DFT results

[PET-OMat-S+D3(BJ) (machine-learned potential)] Y2ScInN4 (space group R3m): average volume per atom = 13.1 Å³/atom
[DFT (PBE)] RuRhCo2 (space group C2/m), biaxial ε∥ = +1%, (100) plane: average volume per atom = 12.7 Å³/atom
[PET-OMAD-S (machine-learned potential)] TiWO5 (space group Pmm2), +1.6% uniaxial strain along [010]: average volume per atom = 13.1 Å³/atom
[PET-OMAD-S (machine-learned potential)] W3MoO12 (space group I4mm), +0.5% biaxial strain in the (001) plane: average volume per atom = 14.0 Å³/atom
[SevenNet-l3i5 (machine-learned potential)] LiBS2 (space group P3m1), +1% uniaxial strain along [0001]: average volume per atom = 15.2 Å³/atom
[PBE+D3(BJ)] Pt3S2Se4 (space group C2/m), C2/m ordering, 39% unlike pairs: average volume per atom = 18.9 Å³/atom
[RPBE] Cu2O (space group Pn-3m), +2.4% biaxial strain in the (001) plane: average volume per atom = 13.8 Å³/atom; vs expt.: unstrained Cu2O (Pn-3m): volume 12.97 Å³/atom (diffraction)
[RPBE] CdHgSeTe (space group R3m), pressure: 1 GPa: average volume per atom = 33.7 Å³/atom
[DFT (LDA)] LiAlO2 (space group P3m1): average volume per atom = 9.4 Å³/atom; vs expt.: LiAlO2 (P41212): volume 10.52 Å³/atom (diffraction)
[MACE-MPA-0 (machine-learned potential)] BaCaTi2O6 (space group P4mm), ε_[110] = +2%, uniaxial: average volume per atom = 12.7 Å³/atom
[DFT (PBEsol)] wurtzite CdS (space group P63mc), ε_[11-20] = +2%, uniaxial: average volume per atom = 24.9 Å³/atom; vs expt.: unstrained CdS (P63mc): volume 25.12 Å³/atom (diffraction)
[r²SCAN+rVV10] PbSb2Te4 (space group R-3m), +1.5% biaxial strain in the (0001) plane: average volume per atom = 33.8 Å³/atom